Calculated properties

compound; case; functional; V/N [A^3/atom]; experiment
L12 NbRh3; -3% (111) biaxial strain; HISS; 13.5; unstrained NbRh3 (Pm-3m): volume 14.34 Å³/atom (diffraction)